First-principles data

| Crystal | Space group | System | measured | Functional | Remark | Result |
|---|---|---|---|---|---|---|
| trigonal Mo2Cr2CN3 | P-3m1 | - | - | MACE-MPA-0 (machine-learned potential) | - | E_f -0.34 eV atom⁻¹ |
| hexagonal BN | P-6m2 | - | BN (F-43m): volume = 5.91 Å³/atom (diffraction) | vdW-DF-cx | - | average volume per atom 8.6 Å3/atom |
| rhombohedral BaSrO2 | R-3m | - | - | DFT-PBEsol | - | theoretical density 4.164 g/cc; average nearest-neighbor distance 2.342 Å; lattice constant a 4.058 Å; c-axis length 21.55 Å; Sr-site bond length averaged over the 2 nearest neighbours 2.218 Å |
| trigonal Mg2ZnO3 | P-3m1 | -1% biaxial strain in the (11-20) plane | - | PBEsol+D3 | - | direction-averaged hole mass m_h (harmonic mean) 1.071 m_0 |
| trigonal InGa5SbAs5 | P3m1 | -1% biaxial strain in the (0001) plane | - | DFT (r2SCAN) | - | lattice constant a 4.075 Å; c-axis length 20.28 Å; theoretical density 5.466 g/cc; average nearest-neighbor distance 2.470 Å; shortest bond length from In to its first coordination sphere 2.568 Å; longest In bond length in the first coordination shell 2.811 Å |
| tetragonal Sr2TiSnO6 | P4/mmm | - | - | DFT-PBE | - | average volume per atom 13.1 Å3/atom |
| tetragonal TaNbCN | P4/mmm | +1.2% biaxial strain in the (001) plane | - | DFT-PBE | - | near-Fermi-level density of states (DOS, window half-width ≈ 0.2 eV) 0.415 states/eV per atom; avg. Fermi velocity v_F 8.456 10⁵ m/s; ΔE vs. the undeformed cell 7.132 meV atom⁻¹; average in-plane normal stress (+ tensile, − compressive) 8.862 GPa |
| orthorhombic HfTiNbN3 | Imm2 | - | - | DFT-PBE | doubtful: it includes the strain energy of another functional's geometry | E_f -1.48 eV atom⁻¹ |
| cubic AlVRe2 | F-43m | - | - | DFT-PBEsol | - | DOS at E_F 0.942 states/eV per atom; avg. Fermi velocity v_F 3.722 10⁵ m/s |
| tetragonal ScTaO4 | I-4m2 | - | - | SevenNet-l3i5 (machine-learned potential) | - | B_0 173 GPa |
| trigonal CuCdNiF6 | P-31c | - | - | PBE+U | - | magnetization M 0.33 μB per atom |
| tetragonal Nb2S5 | I4/mmm | - | - | MACE-MPA-0 (machine-learned potential) | - | C44 4.42 GPa |